Al5PSb4 [I-4, tetragonal], external pressure of 3 GPa by HSE06 → calculated smallest direct gap 2.085 eV
C14H10 [P21] by HSE06+D3 → calculated smallest direct gap 3.713 eV
AuTaF6 [P4_2/mcm, tetragonal], lattice parameters set to AgTaF6 values by r2SCAN → calculated smallest direct gap 2.126 eV
C16H11ClO [P1, triclinic], (001) biaxial strain, ε = -1% by r²SCAN+D3(BJ)-ATM → calculated smallest direct gap 2.382 eV
cubic PbHfO3 [Pm-3m] by LDA+U → calculated smallest direct gap 2.384 eV [experiment: PbHfO3 (perovskite, Pbam): band gap 3.4 eV (optical measurement)]
vacancy-ordered double perovskite Cs2PtCl6, +1.6% axial strain in the [110] direction by DSH → calculated smallest direct gap 5.153 eV [experiment: unstrained Cs2PtCl6 (Fm-3m): optical gap 2.16 eV (powder)]
CuAgPO3 [Pc, monoclinic] by GW (G0W0 from r²SCAN) → calculated smallest direct gap 2.035 eV
Cd3BeS2Te2 [Pm, monoclinic], (001) biaxial strain, ε = -0.75% by HSE06 → calculated smallest direct gap 1.257 eV, orientationally averaged effective hole mass (harmonic average) 0.315 m_e, strain energy 1.079 meV atom⁻¹, average of the two in-plane principal stresses (tension taken as positive) -0.723 GPa